Calculated properties

| formula | space group | system | experiment | method | remark | result |
|---|---|---|---|---|---|---|
| TiV3O6 (titanium vanadium oxide) | No. 146 | - | - | DFT-PBEsol | - | magnetization M 0.12 μ_B/atom |
| rock-salt YAs | Fm-3m | - | - | PET-OMat-S (machine-learned potential) | without LO-TO splitting | highest optical phonon frequency at Γ 164 cm-1 |
| W2Mo2S5Se3 | P3m1 | - | - | rev-vdW-DF2 | doubtful: it includes the strain energy of another functional's geometry | E_form -0.83 eV atom⁻¹ |
| Mg5ZnO6 (magnesium zinc oxide) | No. 12 | +3% shear strain between [001] and [010] | - | PBEsol+U | - | effective mass of electrons 0.33 m_e |
| 18R-zinc sulfide | No. 160 | - | a = 3.82, c = 65.52 Å (21R, hexagonal axes); ZnS (phase not stated): density = 4.079 g/cm³ (300 K) | DFT-PBE | - | a-axis lattice constant 3.849 Å; c-axis lattice parameter 56.65 Å; volumetric mass density 4.007 g/cm3; avg. NN distance r_NN 2.358 Å; minimum first-shell coordination distance d_min of S 2.357 Å; longest S bond length in the first coordination shell 2.362 Å |
| CoCu | P-6m2 | -0.8% uniaxial strain along [11-20] | - | MEAM (force field) | - | E_strain 0.474 meV atom⁻¹; axial stress under uniaxial loading (tensile positive) -1.636 GPa |
| Cs1 O6 Se2 | No. 227 | - | - | DFT-PBE | - | elastic Debye temperature θ_D 544.2 K |
| AgS | C2/c | - | - | DFT-PBEsol | - | volumetric mass density 6.107 g/cm3; avg. NN distance r_NN 2.412 Å; a-axis lattice constant 6.048 Å; unit-cell parameter b 4.238 Å; c-axis lattice parameter 6.199 Å; lattice parameter β (conventional cell) 106.7 ° |
| Ta2NbP3 (tantalum niobium phosphide) | No. 164 | - | - | PET-OMat-S (machine-learned potential) | - | E_form -0.47 eV atom⁻¹ |
| Ba2VNbO6 (barium vanadium niobium oxide) | No. 123 | - | - | DFT (LDA) | doubtful: it includes the strain energy of another functional's geometry | E_form -3.18 eV atom⁻¹ |
| Ge1 Ni2 Si1 | No. 11 | - | - | MACE-MPA-0 (machine-learned potential) | - | isotropic shear modulus μ (Hill approximation) 65.97 GPa; Young's modulus E in the Hill approximation 172.5 GPa |
| zinc blende gallium nitride | No. 216 | +1.5% uniaxial strain along [111] | unstrained GaN (zinc blende, F-43m): electronic permittivity = 5.35 (single crystal, 300 K) | DFT-PBE | - | lowest q = 0 optical phonon frequency ν_opt (minus sign if imaginary) 496.2 cm-1; average ε_∞ 6.255 |
| In3B5N8 | P3m1 | - | - | PET-OMat-S (machine-learned potential) | doubtful: it includes the strain energy of another functional's geometry | E_form 0.16 eV atom⁻¹ |
| Mn2NiAuBi2 intermetallic | No. 160 | - | - | revPBE | - | magnetization M 1.50 μ_B/atom |
| Mg5 Se4 Te1 | No. 119 | - | - | DFT-r2SCAN | - | direction-averaged hole mass m_h (harmonic mean) 0.725 m_e |
| Mo2CoNiSi2 | R-3m | +1.5% uniaxial strain along [11-20], other dimensions held | - | DFT-PBEsol | - | avg. NN distance r_NN 2.378 Å; minimum first-shell coordination distance d_min of Ni 2.366 Å; longest Ni bond length in the first coordination shell 2.429 Å |
| zinc metastannate (ZnSnO3) | No. 155 | at 2.5 GPa | - | DFT-r2SCAN | - | atomic volume 11.2 Å^3/atom |
| Al4 As1 P3 | No. 8 | -3.6% uniaxial strain along [010], other dimensions held | - | DFT-r2SCAN | doubtful | effective mass of electrons 0.32 m_e |
| Al6 Ga2 N1 P7 | No. 8 | +4.5% shear strain between [001] and [010] | - | PBE+D3 | - | calculated E_g^dir 0.589 eV |
| TaPO5 | C2/c | - | - | DFT-PBE | - | calculated E_g^dir 3.745 eV |
| Bi2FeAlO6 (bismuth iron aluminum oxide) | No. 146 | +0.8% biaxial strain in the (11-20) plane | - | revTPSS | - | magnetization M 0.50 μ_B/atom |
| MnCoB2 (manganese cobalt boride) | No. 31 | +1.6% uniaxial strain along [100], other dimensions held | - | DFT-PBE | - | avg. NN distance r_NN 1.978 Å; minimum first-shell coordination distance d_min of Mn 2.133 Å; longest Mn bond length in the first coordination shell 2.214 Å |
| MgZn4O5 (magnesium zinc oxide) | No. 119 | - | - | rigid-ion Morse (force field) | - | atomic volume 11.7 Å^3/atom |
| Ge1 Mg2 O2 Se2 | No. 8 | - | - | HSE06@PBE | - | calculated E_g 1.62 eV |
| Ge1 Pd4 Si1 | No. 174 | - | - | PET-OMAD-S (machine-learned potential) | without LO-TO splitting | highest optical phonon frequency at Γ 390 cm-1 |
| gallium arsenide (GaAs) | No. 194 | at 1.5 GPa | - | rev-vdW-DF2 | doubtful | c-axis lattice parameter 6.544 Å |
| ScGe | Cmcm | -0.5% biaxial strain in the (100) plane | - | DFT-PBE | - | density of electronic states g(E) within roughly 0.2 eV on either side of the Fermi level 0.498 states/eV per atom; average band velocity magnitude at E_F 4.436 10⁵ m/s |
| Cd4 Cl1 I1 N6 | No. 5 | - | - | DFT-r2SCAN | - | E_form 0.39 eV atom⁻¹ |
| wurtzite GaSb | P63mc | - | GaSb (F-43m): formation enthalpy = -41.8 kJ/mol (298 K) | DFT-PBEsol | - | E_form -0.11 eV atom⁻¹ |
| Ag6 As1 O8 P1 | No. 195 | - | - | SevenNet-l3i5 (machine-learned potential) | - | atomic volume 14.8 Å^3/atom |
| 4H-Ag | P63/mmc | - | a = 2.886, c = 10 Å (diffraction); Ag (Fm-3m): density = 10.5 g/cm³ (bulk) | DFT-PBEsol | - | a-axis lattice constant 2.868 Å; c-axis lattice parameter 9.355 Å; volumetric mass density 10.75 g/cm3; avg. NN distance r_NN 2.866 Å |
| Fe5 Li6 O12 Sb1 | No. 5 | - | - | PBE+U | - | magnetization M 0.21 μ_B/atom |